Within r2SCAN+D3(BJ), a two-dimensional (2D) nanosheet of bismuth telluride (Bi<sub>2</sub>Te<sub>3</sub>) (R-3m, rhombohedral) (3 monolayers) is found to have an ionization energy of 5.02 eV. Measurements on Bi2Te3 (R-3m) find an ionisation energy of 5.3 eV (photoemission threshold).
Within PBEsol, the (001) surface of ScAlO3 (C2/m) (12.8 Å film) is found to have an ionization energy of 6.11 eV.
Y<sub>2</sub>ScAlN<sub>4</sub>(11-20) (R3m, rhombohedral) (4.9 Å thick film) was studied in LDA, where its ionization energy equals 3.22 eV.
The (100) surface of ZrO2 (Pca21) (5.3 Å film) was studied in LDA, where its ionization energy equals 7.75 eV.
A two-dimensional (2D) nanosheet of SiMoN<sub>2</sub>H<sub>4</sub> (Amm2, orthorhombic) (2 monolayers) was studied in rev-vdW-DF2, where its ionization energy equals 6.48 eV.
Na<sub>2</sub>CdSnS<sub>4</sub>(001) (I-42m, tetragonal) (13.1 Å thick film) was studied in HSE06@PBE, where its ionization energy equals 6.87 eV.
SrCaSbI(110) (P4/mmm, tetragonal) (16.5 Å thick film) was studied in PBEsol, where its ionization energy equals 3.46 eV.
hexagonal gallium phosphide(11-20) (7.8 Å thick film) was studied in HSE06@PBE, where its ionization energy equals 5.98 eV. Experimentally, GaP (F-43m) has an ionisation energy of 6 eV (approximate).
Within PBE0@PBE, a sheet of WSSe (Pm) (2 layers) (remark: doubtful) is found to have an ionization energy of 5.56 eV.
A sheet of GeSb2S2Te2 (R3m) (2 layers) was studied in r2SCAN, where its ionization energy equals 5.00 eV.
The (11-20) surface of Ga3Al2As5 (R3m) (4.1 Å film) was studied in PBE, where its ionization energy equals 5.37 eV.
A two-dimensional (2D) nanosheet of 1T-hafnium diselenide (4 monolayers) was studied in r2SCAN+rVV10, where its ionization energy equals 5.78 eV.
Within HSE06@PBE, a two-dimensional (2D) nanosheet of PtPdSe<sub>2</sub>S<sub>2</sub> (Pc, monoclinic) (2 monolayers) is found to have an ionization energy of 5.73 eV.
The (11-20) surface of ZnSiPAs (R3m) (5.8 Å film) was studied in PBE+D3, where its ionization energy equals 5.01 eV.
Within PBE+D3, a two-dimensional (2D) nanosheet of BiSbSeTe<sub>2</sub> (R3m, rhombohedral) (1-layer slab) (remark: doubtful) is found to have an ionization energy of 5.15 eV.
Within PBEsol, MgCdTe<sub>2</sub>(11-20) (R3m, rhombohedral) (6.9 Å thick film) is found to have an ionization energy of 5.47 eV.
In<sub>3</sub>PAs<sub>2</sub>(100) (Imm2, orthorhombic) (8.5 Å thick film) was studied in HSE06, where its ionization energy equals 5.39 eV.
Within LAK, calcium carbide-I(110) (8.1 Å thick film) is found to have an ionization energy of 5.23 eV.
InGaAlN<sub>3</sub>(100) (P2<sub>1</sub>, monoclinic) (9.8 Å thick film) was studied in HSE06@PBE, where its ionization energy equals 6.36 eV.
PbSnSSe(11-20) (R3m, rhombohedral) (8.4 Å thick film) was studied in vdW-DF-cx, where its ionization energy equals 4.55 eV.
The (10-10) surface of 4H-SiC (P63mc) (8.0 Å film, hydrogen-capped) was studied in HSE06@PBE, where its ionization energy equals 5.65 eV.
Within LDA, the (10-10) surface of Cd3MgZn2O6 (P31m) (15.2 Å film) is found to have an ionization energy of 5.75 eV.
A two-dimensional (2D) nanosheet of rhombohedral antimony triselenide (2 monolayers) was studied in PBE+D3(BJ), where its ionization energy equals 5.17 eV. Experimentally, Sb2Se3 (orthorhombic, Pbnm setting, Pnma) has an ionisation energy of 5.13 eV ((100) face, XPS valence band edge and secondary electron cut-off).
Within HSE06@PBE, GeSi<sub>7</sub>(010) (Cmm2, orthorhombic) (H-passivated thin film, t = 14.2 Å) is found to have an ionization energy of 4.75 eV.
Within HSE06@PBE, a neutral Te-site vacancy (VTe) (next to 3 Ge and 3 Sb) in a sheet of GST124 (GeSb<sub>2</sub>Te<sub>4</sub>) (28-atom host supercell) (remark: doubtful) is found to have an ionization energy of 4.64 eV.
The (100) facet of magnesium metagermanate (MgGeO<sub>3</sub>) (C2/m, monoclinic) (10.7 Å thick film) was studied in PBEsol, where its ionization energy equals 6.61 eV.
Within PBE, Y<sub>2</sub>ScInN<sub>4</sub>(11-20) (R-3m, rhombohedral) (6.7 Å thick film) is found to have an ionization energy of 3.54 eV.
In<sub>3</sub>PAsSb(11-20) (P3m1, trigonal) (4.4 Å thick film) was studied in PBE, where its ionization energy equals 4.95 eV.
Within LDA, Ge<sub>2</sub>N<sub>2</sub>O(010) (Cmc2<sub>1</sub>, orthorhombic) (5.8 Å thick film) is found to have an ionization energy of 6.71 eV.
Within PBEsol, InAl<sub>4</sub>P<sub>2</sub>As<sub>3</sub>(11-20) (R3m, rhombohedral) (8.0 Å thick film) is found to have an ionization energy of 5.41 eV.
A two-dimensional (2D) nanosheet of MgSbSe<sub>3</sub> (R-3, rhombohedral) (2 monolayers) was studied in HSE06, where its ionization energy equals 6.48 eV.
Within rVV10, chalcopyrite copper indium diselenide(110) (I-42d, tetragonal) (8.2 Å thick film) is found to have an ionization energy of 5.12 eV. Experiment gives CuInSe2 (I-42d) an ionisation energy of 5.65 eV (single crystal, (011) face, photoelectron spectroscopy).